Computed values

1. Y2MgSiO6 (P21/c): DFT-HSE06 calculated electronic band gap 7.4 eV
2. (2 1 0)-oriented ordered Ta₀.₅Nb₀.₅ surface (P4₂/mmc): DFT-r2SCAN surface energy γ 2.4 J m⁻²
3. Pb₂Zr₁₁N₁₀ (C2/m): DFT-r2SCAN calculated electronic band gap 0.0 eV
4. Pt₁₅MoS₁₆ (I4̄): DFT-r2SCAN calculated electronic band gap 0.0 eV
5. (2 1 1)-oriented FeCoSb surface (F4̄3m): DFT-r2SCAN surface energy γ 1.5 J m⁻²
6. (0 1 0)-oriented Ti₆TaSnO surface (Pmn2₁): DFT-r2SCAN surface energy γ 1.9 J m⁻²
7. LiSr15(O2)16 (C2): r2SCAN0 (remark: the magnetic order is undecided) maximum on-site magnetic moment 0.31 μB, saturation magnetization 0.02 T
8. (1 1 1)-oriented Ca₂₄Mg₇PtO₃₂ surface (Fmmm): DFT-r2SCAN surface energy γ 0.9 J m⁻²
9. (0 1 3)-oriented Sc₄HfSiO₄(AsO₄)₄ surface (Imma): DFT-r2SCAN surface energy γ 1.0 J m⁻²
10. Ni2Ga3 (P-4c2): DFT-r2SCAN atomic volume 14 Å³ per atom [experiment: Ni2Ga3 (P-3m1): volume = 13.89 Å³/atom (diffraction)]
11. alpha-LiUO₂(AsO₄): r2SCAN+rVV10 elastic shear modulus 23 GPa, elastic modulus (E) 58 GPa
12. Rh2InAl (P4/mmm): DFT-r2SCAN net spin moment 0.0 Bohr magnetons per atom
13. (43̄1̄1)-oriented Au₁₂As surface (R3̄), slab: large: the study of adsorption in BEEF-vdW (on RPBE's structures) BEEF-vdW ensemble spread in ΔE_ads(HCOO) 0.30 eV
14. (1 1 6)-oriented ThCu₂Ge₂ surface (I4/mmm): DFT-r2SCAN E_vac − EF 3.9 eV
15. Li₃Cu(SO₄)₂·2H₂O (P1): derived from HSE06, and from the study of self-trapping (r2SCAN, with the carrier's self-interaction removed) calculated band gap minus the self-trapped hole level depth 2.12 eV
16. ordered Ga₀.₂Al₀.₈As (I4̄): DFT-HSE06 calculated electronic band gap 2.1 eV
17. CsRh3O6 (Cmcm): DFT-r2SCAN elastic shear modulus 22 GPa, elastic modulus (E) 60 GPa
18. Sc4Mo12N21 (P-62m), (0001) surface: DFT-r2SCAN surface energy γ 2.0 J m⁻²
19. Zr2Si2AsTe (P4mm): DFT-r2SCAN crystal density 6.23 g/cm³, energy relative to competing phases 53 meV per atom, cohesive energy per atom 5.14 eV per atom, density of states at the Fermi level 0.29 per eV per atom
20. B₇C₂N₇ (Cm): DFT-r2SCAN crystal density 2.21 g/cm³, energy relative to competing phases 54 meV per atom, cohesive energy per atom 6.91 eV per atom
21. NaSr₃SiS₃ (P4̄2m): DFT-r2SCAN net spin moment 0.0 Bohr magnetons per atom
22. CrVO4-type InVO₄: DFT-r2SCAN calculated electronic band gap 3.6 eV
23. LiGaS₂ (I4̄2d): DFT-r2SCAN net spin moment 0.0 Bohr magnetons per atom
24. KBa3Sr4Ir4Ta4O24 (P-3m1): DFT-r2SCAN elastic shear modulus 62 GPa, elastic modulus (E) 166 GPa
25. YRhAsO (P4/nmm): DFT-PBEsol net spin moment 0.0 Bohr magnetons per atom
26. Sc₄Hf₈Ta₄C₁₅ (P2/c): DFT-r2SCAN crystal density 10.73 g/cm³, energy relative to competing phases 11 meV per atom, cohesive energy per atom 7.81 eV per atom, density of states at the Fermi level 0.20 per eV per atom
27. Cs₅Y₆CuSe₁₂ (P6̄2m): r2SCAN+rVV10 enthalpy of formation -1.9 eV per atom
28. KLiBa₂Ge₄Te (P4̄2m): r2SCAN+rVV10 atomic volume 33 Å³ per atom
29. NiAl₂GeO₆ (P3̄m1): r2SCAN+U elastic shear modulus 94 GPa, elastic modulus (E) 243 GPa
30. (0 1 0)-oriented Rb₉Sc₈O₁₆ surface (Cmmm): r2SCAN+rVV10 E_vac − EF 2.4 eV
31. Pt₃Bi₅Se (P31m): r2SCAN+D4 elastic shear modulus 17 GPa, elastic modulus (E) 46 GPa
32. AgAuV₂O₆ (C2/c): r2SCAN+U enthalpy of formation -1.6 eV per atom